We ran r²SCAN on B2FeRhRu4Sc2 (P4/mbm) and found that its largest local spin moment inside an integration sphere is 3.05 μ_B, its average spin splitting within 1 eV below the valence band maximum is 0.016 eV, its average spin splitting in the lowest 1 eV of unoccupied states is 0.023 eV, its maximum spin polarisation of the current is 0.0 % and its energy of the most stable non-altermagnetic spin configuration with respect to the most stable altermagnetic one is -0.1 meV per magnetic atom.
We ran r²SCAN+U+rVV10 on Br6InMnTl (P-31c) and found that its largest local spin moment inside an integration sphere is 4.56 μ_B.
We ran r²SCAN+U on LiVO(PO4) (P-1) and found that its largest local spin moment inside an integration sphere is 0.74 μ_B.
When FeIrNbZn (F-43m) is calculated with r²SCAN, the largest local spin moment inside an integration sphere is 2.60 μ_B.
When CoO6TeZn (P-31c) is calculated with r²SCAN+U, the largest local spin moment inside an integration sphere is 0.96 μ_B.
When ZnMnP2O7 (P-1) is calculated with r²SCAN+U, the largest local spin moment inside an integration sphere is 4.22 μ_B.
When NiAs-type MnTe is calculated with r²SCAN, the largest local spin moment inside an integration sphere is 4.38 μ_B, the average spin splitting within 1 eV below the valence band maximum is 0.266 eV, the average spin splitting in the lowest 1 eV of unoccupied states is 0.042 eV and the energy of the most stable non-altermagnetic spin configuration with respect to the most stable altermagnetic one is 17 meV per magnetic atom. As measured, it has an ordered moment of 5 μB (NiAs type, for Mn).
We ran r²SCAN+U on Ag2Co2F7 (I41/amd) and found that its largest local spin moment inside an integration sphere is 2.80 μ_B, its average spin splitting within 1 eV below the valence band maximum is 0.025 eV, its average spin splitting in the lowest 1 eV of unoccupied states is 0.031 eV, its maximum spin polarisation of the current is 27 % and its energy of the most stable non-altermagnetic spin configuration with respect to the most stable altermagnetic one is 6.4 meV per magnetic atom.
We ran r²SCAN on MnSe3Th (Cmcm) and found that its largest local spin moment inside an integration sphere is 4.31 μ_B and its energy of the most stable non-altermagnetic spin configuration with respect to the most stable altermagnetic one is -3.1 meV per magnetic atom.
We ran r²SCAN+rVV10 on UHBr2 (R3m) and found that its largest local spin moment inside an integration sphere is 2.31 μ_B.
When FeGa2Ni3 (P-3m1) is calculated with r²SCAN, the largest local spin moment inside an integration sphere is 3.07 μ_B.
We ran r²SCAN+U on BaCeLiO3 (Cmcm) and found that its largest local spin moment inside an integration sphere is 0.92 μ_B and its energy of the most stable non-altermagnetic spin configuration with respect to the most stable altermagnetic one is -1.2 meV per magnetic atom.
We ran r²SCAN+U+rVV10 on Fe2I8LiTl (C2/m) and found that its largest local spin moment inside an integration sphere is 3.82 μ_B.
When CrIn2O8W (Cmmm) is calculated with r²SCAN+U, the largest local spin moment inside an integration sphere is 1.77 μ_B.
We ran r²SCAN on GaMnTa (Imma) and found that its largest local spin moment inside an integration sphere is 3.06 μ_B and its energy of the most stable non-altermagnetic spin configuration with respect to the most stable altermagnetic one is -28 meV per magnetic atom.
We ran r²SCAN on AgCo2Y6 (Immm) and found that its largest local spin moment inside an integration sphere is 1.11 μ_B.
When CoCuY3 (C2/m) is calculated with r²SCAN, the largest local spin moment inside an integration sphere is 1.05 μ_B.
We ran r²SCAN+rVV10 on CePuS4Tl2 (P2/m) and found that its largest local spin moment inside an integration sphere is 4.72 μ_B.
When Cs2NiVS4 (C2/c) is calculated with r²SCAN+rVV10, the largest local spin moment inside an integration sphere is 0.81 μ_B.
We ran r²SCAN+U on Cl6In2Np (P4_2/mnm) and found that its largest local spin moment inside an integration sphere is 2.90 μ_B and its energy of the most stable non-altermagnetic spin configuration with respect to the most stable altermagnetic one is -0.4 meV per magnetic atom.
We ran r²SCAN on FeAl (Cm) and found that its largest local spin moment inside an integration sphere is 2.71 μ_B. Experiment gives FeAl (Pm-3m) an ordered moment of 0 μB (for Fe).
When Rb2KPdF6 (I4/m) is calculated with r²SCAN, the largest local spin moment inside an integration sphere is 0.61 μ_B.
When Al7HfMn5 (Imm2) is calculated with r²SCAN, the largest local spin moment inside an integration sphere is 2.69 μ_B.
We ran r²SCAN on CoY4Zn3 (P4/mmm) and found that its largest local spin moment inside an integration sphere is 1.55 μ_B.
We ran r²SCAN+U on NiO4TiZn (Imma) and found that its largest local spin moment inside an integration sphere is 1.68 μ_B and its energy of the most stable non-altermagnetic spin configuration with respect to the most stable altermagnetic one is -11 meV per magnetic atom.
We ran r²SCAN+U on CrO3Ti (P1) and found that its largest local spin moment inside an integration sphere is 2.44 μ_B.
We ran r²SCAN on Ba3O9PtRuY (C2/m) and found that its largest local spin moment inside an integration sphere is 1.47 μ_B.
When Pu (P21/m) is calculated with r²SCAN, the largest local spin moment inside an integration sphere is 4.97 μ_B.
When NiNb3S6 (P6322) is calculated with r²SCAN, the largest local spin moment inside an integration sphere is 1.22 μ_B and the energy of the most stable non-altermagnetic spin configuration with respect to the most stable altermagnetic one is -1.1 meV per magnetic atom.
When Ca2FeNi3P4 (P-4m2) is calculated with r²SCAN, the largest local spin moment inside an integration sphere is 2.62 μ_B.
We ran r²SCAN on InMoPd6 (P4/mmm) and found that its largest local spin moment inside an integration sphere is 0.96 μ_B.
When C9H3Co2FO6 (C2/c) is calculated with r²SCAN+rVV10, the largest local spin moment inside an integration sphere is 2.53 μ_B and the energy of the most stable non-altermagnetic spin configuration with respect to the most stable altermagnetic one is -3.0 meV per magnetic atom.